- rhombohedral CoNiAl2 [R3m]: DFT (PBEsol) (remark: doubtful) average nearest-neighbor distance 2.429 Å
- orthorhombic FeCoPdNi [Pmmm]: r2SCAN meta-GGA magnetic moment 1.45 μ_B/atom; vs lab value: FeCoPdNi (alloy, Fm-3m): saturation moment per atom 1.453 μB (50 K, isothermal magnetization)
- rhombohedral Cd3HgSeTe3 [R3m]: revTPSS calculated electronic band gap 0.26 eV
- rhombohedral Ge4S3Te [R-3m]: HSE06 hybrid DFT calculated minimum direct band gap 0.366 eV
- trigonal HfTe2 [P-3m1]: PBE+D3(BJ) (remark: without LO-TO splitting) maximum zone-center phonon frequency (no LO-TO splitting) 184 cm^-1
- CdTiO3 [Imma], on the lattice of ZnTiO3: DFT (PBEsol) direction-averaged hole mass mh (harmonic mean) 1.575 m_e
- double perovskite Sr2FeCoO6 [Fm-3m]: PET-OMat-S (machine-learned potential) cell volume per atom 11.7 Å³ per atom
- trigonal Ge2SbBiTe5 [P3m1]: rev-vdW-DF2 E_f -0.14 eV per atom
- trigonal AlB3N3As [P3m1]: PBE+D3(BJ) density ρ 4.197 g/cm³, average nearest-neighbor distance 1.704 Å, unit cell dimension a 2.603 Å, unit-cell edge length c 11.89 Å, mean radius of the first coordination shell around the arsenic site 2.185 Å
- orthorhombic Ta3VO10 [Amm2]: HSE03 (remark: doubtful: the cell's symmetry or starting geometry may have kept it from a lower structure) calculated minimum direct band gap 3.057 eV
- orthorhombic NbW5 [Cmmm]: r²SCAN+SOC electronic DOS in a window of about ±0.2 eV centered on the Fermi energy 0.379 states/eV per atom
- B2 CuPd: AM05 Fermi velocity averaged over the Fermi surface 3.906 10⁵ m/s
- monoclinic Ge4SSe7 [C2]: DFT (PBE) E_f -0.26 eV per atom
- MgSiO3 ilmenite, (0001) plane strained biaxially by +3%: PBE+D3 calculated electronic band gap 5.41 eV; vs lab value: unstrained MgSiO3 (enstatite, Pbca): band gap 8.8 eV (300 K, normal-incidence specular reflectance)
- Cu3In2AlO6 [C2/m]: PBEsol0 calculated minimum direct band gap 3.357 eV
- tetragonal In2Te5 [I4/m]: DFT (PBE) calculated electronic band gap 1.07 eV
- rhombohedral Ge2TeSe [R3m], (0001) plane strained biaxially by -2%: CHGNet 0.3.0 (machine-learned potential) strain energy 1.449 meV/atom, ⟨σ∥⟩ (tension positive) -0.390 GPa
- Ge2Sb2Te5 [Cm], +2% biaxial strain in the (001) plane: CHGNet 0.3.0 (machine-learned potential) strain energy 1.921 meV/atom, ⟨σ∥⟩ (tension positive) 0.460 GPa
- cubic NiGe [F-43m]: DFT (PBE) E_f 0.27 eV per atom
- orthorhombic FeSe [Cmme], uniaxial [010] strain of +3%: DFT-LDA electronic DOS in a window of about ±0.4 eV centered on the Fermi energy 0.680 states/eV per atom, maximum atom-resolved spin moment 1.202 μB
- triclinic Zr2Br5Cl3 [P1], (010) plane strained biaxially by -2.4%: PET-OMat-S+D3(BJ) (machine-learned potential) strain energy 4.016 meV/atom, ⟨σ∥⟩ (tension positive) -0.931 GPa
- tetragonal Sr2FeTaO6 [P4/mmm], uniaxial [100] strain of +1.5%: r2SCAN meta-GGA electronic DOS in a window of about ±0.2 eV centered on the Fermi energy 0.137 states/eV per atom, spin polarisation of the electronic states near the Fermi level -65.57 %, maximum atom-resolved spin moment 4.003 μB, strain energy 2.537 meV/atom, longitudinal stress in uniaxial tension (+) or compression (−) 4.397 GPa
- WS2, sheet: DFT (PBE) lowest Γ-point phonon frequency excluding acoustic modes (imaginary reported as negative) 288.6 cm^-1
- rhombohedral In3AlO6 [R3]: MACE-MPA-0+D3(BJ) (machine-learned potential) bulk modulus K 174 GPa